crystal; symmetry; case; functional; result; expt.
trigonal Ca₃Al₃SbSi₂O₁₄; #150; -; r2SCAN; "density 3.66 g/cm³; energy above competing phases 3 meV/atom; cohesive energy 6.07 eV/atom"; -
Ti8ON7; Fm-3m; -; r2SCAN with the coupling to phonons; Sommerfeld coefficient γ in r2SCAN, with any correction for spin-orbit coupling 24.03 mJ/(mol K²); -
orthorhombic Mn₃Sn₂; #62; -; r2SCAN; bulk modulus 67 GPa; -
CsSn6Te8; P-3; (0001) surface; r2SCAN+rVV10; surface energy 0.3 J/m2; -
Pr6MoO12; R-3; -; r2SCAN+rVV10; volume 15 Å³/atom; -
tetragonal AgInGeSe₄; #82; -; r2SCAN; "density 5.43 g/cm³; energy above competing phases -10 meV/atom; cohesive energy 3.20 eV/atom"; -
tetragonal CdBe₄Te₅; #119; -; r2SCAN with independent particles and HSE06's gap, at long wavelengths; "long-wave birefringence by independent particles 0.056; long-wave refractive index by independent particles 2.66"; -
Ti2CO; I41/amd; -; r2SCAN; "resistivity at 300 K of a square wire 8 nm wide in r2SCAN, with any correction for spin-orbit coupling 19.3 μΩ cm; Drude lifetime of the electrons at 300 K in r2SCAN, with any correction for spin-orbit coupling 7.7 fs; phonon-limited resistivity at 77 K by Ziman's formula in r2SCAN, with any correction for spin-orbit coupling 1.24 μΩ cm; plasma energy in r2SCAN, with any correction for spin-orbit coupling 5.74 eV; rise of the phonon-limited resistivity with temperature at 300 K in r2SCAN, with any correction for spin-orbit coupling 0.439 % per K; ratio of the highest to the lowest resistivity by direction 4.29"; -
orthorhombic Dy₄GaS₂; #63; -; r2SCAN; bulk modulus 81 GPa; -
Li5NbO5; C2/m; -; r2SCAN; net moment 0.0 μB/atom; -
cubic Ni₃Si; #221; (211) slab, no spin; r2SCAN; work function 4.8 eV; -
rhombohedral NiSnO₃; #148; -; r2SCAN+U; "density 6.71 g/cm³; energy above competing phases 52 meV/atom"; -
tetragonal CuGa₃As₂Se₂; #115; -; r2SCAN+rVV10; bulk modulus 74 GPa; -
monoclinic Mg₃Hg₂Se₅; #5; -; r2SCANh; static permittivity 11; -
In2Si2O7; C2/m; -; r2SCAN; "shear modulus 69 GPa; Young's modulus 182 GPa"; -
tetragonal MgHgZn₂Te₄; #121; -; r2SCAN+rVV10; energy of formation -0.5 eV/atom; -
monoclinic Rb₂Mg₂S₃; #12; -; HSE06; "calculated least direct gap 3.38 eV; density 2.68 g/cm³; energy above competing phases 15 meV/atom"; -
Y2TeS2; Immm; -; Boltzmann equation in r2SCAN; "share of the lattice thermal conductivity that is tunnelling between modes at 300 K by the Boltzmann equation in r2SCAN 1.90 %; ratio of the lattice thermal conductivity in r2SCAN at 300 K in the best direction to that in the worst 1.71; lattice thermal conductivity in r2SCAN at 300 K in the worst direction 3.55 W/(m K); mean width of the phonons, as a share of their frequency, in r2SCAN at 300 K 4.9 %; mean lattice thermal conductivity at 300 K by the Boltzmann equation in r2SCAN 5.07 W/(m K)"; -
InSb4Te7; P-3m1; -; r2SCAN; volume 33 Å³/atom; -
rhombohedral Si₈Te₇Se; #160; -; HSE06; calculated band gap 0.1 eV; -
Co2TiGe; Fm-3m; -; r2SCAN; "largest atomic moment 1.20 μB; magnetisation 0.48 T; size of the spin polarisation at Fermi level 100 %; lead of parallel spins over the best other order 140 meV per magnetic atom"; saturation moment per atom 0.485 μB (L2_1 Heusler, 5 K, SQUID magnetometry)
orthorhombic CePtGa; #62; -; r2SCAN+rVV10; "density 10.97 g/cm³; energy above competing phases -62 meV/atom; cohesive energy 5.58 eV/atom; states at Fermi level 1.07 per eV per atom"; -
CdAlBiTe; Pca21; temperature: 300, bands: hse06, carriers: electrons, doping: 19; strained cells' stresses (r2SCAN+rVV10); longitudinal modulus, as AMSET was given it 68 GPa; -
orthorhombic Li₃SbS₄; #31; -; an optimally tuned hybrid (PBE-based, with a spin-orbit correction); calculated excess of the least direct gap over the band gap, by the optimally tuned hybrid 0.07 eV; -